DFT results

At the GW (G0W0@PBEsol) level, wurtzite magnesium telluride shows a computed direct band gap of 3.691 eV. In the lab, MgTe (P63mc) shows a band gap of 3.49 eV (β, wurtzite, direct).
According to DFT-PBE, Pb5Hf4ZrO15 in Cmm2 (+2% biaxial strain in the (001) plane) has a computed energy gap of 2.3 eV.
According to DFT (LDA), orthorhombic SRO in Cmcm, no. 63 has a volume of 12 Å^3/atom. When SrRuO3 (Pnma) is measured, the volume is 12.08 Å³/atom (diffraction).
At the DFT-PBEsol level, hexagonal tungsten carbide in P-6m2, no. 187 (under biaxial strain of -1.5% in the (0001) plane) shows a strain perpendicular to the (0001) plane of 0.592 %.